DFT results

AuAgZn2 (Fm-3m), on the lattice of AuCuZn2
functional: PBE
calculated energy gap: 0.0 eV

lanarkite (Pb2SO5)
functional: r2SCAN+rVV10
V/N: 15 Å^3/atom
experiment: volume 15.61 Å³/atom (diffraction)

VW4Ge3Si7 (Cm)
functional: PBEsol
V/N: 14 Å^3/atom

rhombohedral tetraaluminium tricarbide, under biaxial strain of +3% in the (0001) plane
functional: WC
orientationally averaged effective hole mass (harmonic average): 0.687 m_0

ordered Ge0.5Si2.5N4 (Pm), +2% strain along [010], no Poisson relaxation
functional: PBEsol
orientationally averaged effective hole mass (harmonic average): 1.035 m_0
strain energy: 6.560 meV/atom
applied uniaxial stress (σ > 0 for tension): 9.701 GPa

Li4GeS3O (Cmc21)
functional: PBE
V/N: 17 Å^3/atom

ordered CdSe0.5Te0.5 (P4/mmm)
functional: PBEsol
formation energy per atom: -0.3 eV atom⁻¹

dolomite-type CaB2SnO6, under 4 GPa
functional: PBE
volume strain εV: -3.348 %

Ti4VC5 (R-3m)
functional: PBE
density of states within about 0.2 eV of the Fermi energy: 0.251 states/eV per atom

Mo3AlC2 (P6_3/mmc), under biaxial strain of -1.2% in the (0001) plane
functional: r²SCAN
(0001) out-of-plane strain: 1.079 %

ordered Hf0.5Zr0.5O2 (Pc), +2.4% strain along [010], no Poisson relaxation
functional: PBEsol
calculated Eg^dir: 4.166 eV

rutile manganese(IV) oxide, under biaxial strain of -2.4% in the (001) plane
functional: PBEsol
unit-cell parameter a: 4.266 Å
length of lattice vector c: 2.881 Å
volumetric mass density: 5.508 g/cm3
average nearest-neighbour interatomic distance: 1.838 Å
smallest first-neighbour distance of oxygen: 1.838 Å
longest O–neighbour distance in the first coordination sphere: 1.861 Å
experiment: unstrained MnO2 (pyrolusite, P42/mnm): a = 4.4, c = 2.874 Å; unstrained MnO2 (rutile, P42/mnm): density 5.026 g/cm³